NaLaAl2As2 [Pm] / HSE06@PBE (remark: doubtful: the step to a band edge, which was taken from another method's bands, may not hold here) / computed band gap 0.53 eV
NiMo2 [P-3m1], keeping the NiAl2 lattice / DFT (PBEsol) / resistivity times mean free path, ρλ (along c) 9.476 10⁻¹⁶ Ω m²
SnGeO4 [P21/c], +0.5% equibiaxial strain in (001) / DFT (PBEsol) / lattice constant a 5.502 Å / lattice constant b 4.660 Å / lattice constant c 5.475 Å / density 6.530 g/cm³ / mean distance to the nearest neighbour 1.919 Å / shortest distance from Ge to its first shell of neighbours 1.874 Å
Bi2STe2 [R3m], at p = 3 GPa / DFT-LDA / volume 28.3 Å³ per atom; vs expt.: Bi2STe2 (R-3m) at ambient pressure: volume = 32.29 Å³/atom (diffraction)